LiNa2SbI6 (space group P4/m) by PBE -> volume per atom 39.9 Å³/atom
GaAl6P7 (space group Cm), under biaxial strain of -3% in the (010) plane by PBEsol -> calculated Eg 0.91 eV
Sc2CO5 (space group Imm2) by PBE+D3(BJ) -> effective mass of electrons 1.80 mₑ
InGaTe2 (space group P-6m2) by r2SCAN+D3(BJ) -> calculated Eg 0.63 eV
BaIn2SnO6 (space group P4/mmm) by MACE-MPA-0 (machine-learned potential) -> volume per atom 14.9 Å³/atom
AlN by revPBE+D3(BJ) -> calculated smallest valence-to-conduction band gap at the same k-point 4.612 eV; vs experimental value: band gap = 6.2 eV (wurtzite, 300 K, direct)
SnSi3 (space group P-4m2) by vdW-DF2 -> volume per atom 25.8 Å³/atom
InAlN2 (space group P-4m2) by PBEsol -> volume per atom 12.8 Å³/atom
RuIrO4 (space group P21/c) by MACE-MPA-0 (machine-learned potential) -> lowest optical-branch frequency at the BZ center (negative for an imaginary mode) 151.6 1/cm
Ba2PbSnF8 (space group P4mm) by GLLB-SC -> effective mass of electrons 0.67 mₑ
La2CoSiO6 (space group P4/mmm) by PBEsol -> mass density 7.134 g/cm³, average distance from each atom to its closest neighbor 1.968 angstrom, cell parameter a 3.741 angstrom, unit cell dimension c 7.664 angstrom, mean bond length between the Si site and its 6 nearest neighbours 1.818 angstrom
La2NiSnO6 (space group Fm-3m), at 10 GPa by r2SCAN -> maximum site-projected spin moment 1.617 μB
Sr2HfSi2O8 (space group P4bm) by PBE -> volume per atom 14.8 Å³/atom
AgCuMn2As2 (space group Pm), under uniaxial strain of -0.75% in the [100] direction by LDA -> N(E) within ~0.4 eV of EF 0.437 states/eV per atom, maximum site-projected spin moment 3.740 μB
pyrite-type PtSb2 by PBE -> cell parameter a 6.547 angstrom, mass density 10.38 g/cm³, average distance from each atom to its closest neighbor 2.713 angstrom; vs experimental value: a = 6.44 Å, density = 10.964 g/cm³ (300 K)
Nb2BO (space group R-3m) by MACE-MPA-0 (machine-learned potential) -> lowest optical-branch frequency at the BZ center (negative for an imaginary mode) 129.0 1/cm